Cd2HgS4Zn [Pm], 1/1 SL; DFT-LDA; reciprocal of the direction-averaged inverse hole effective mass: 0.239 m₀
SrCuAlN [P4/nmm]; PET-MAD-S 1.6 (machine-learned potential); mean atomic volume: 17.2 Å^3/atom
HfOTi [P2/m], 1/1 SL; TPSS (remark: doubtful: it includes the strain energy of another functional's geometry); ΔEf: -1.82 eV per atom
NpO2F2 (neptunyl(VI) fluoride), 2D sheet, parallel bilayer, O-on-F stacking; HSE03; magnetization M: 0.20 μB/atom
wurtzite GaAs [P63mc]; r²SCAN; mean atomic volume: 22.7 Å^3/atom [lab value: GaAs (F-43m): volume 22.59 Å³/atom (diffraction)]
SSc2Zn [Cmcm]; r²SCAN; ΔEf: -1.25 eV per atom
HfNTi [P2/m]; r²SCAN; average distance from Ti to its 3 nearest neighbors: 2.112 Å
LiSbSrTe3 [P2_1/m]; r²SCAN; mean atomic volume: 32.3 Å^3/atom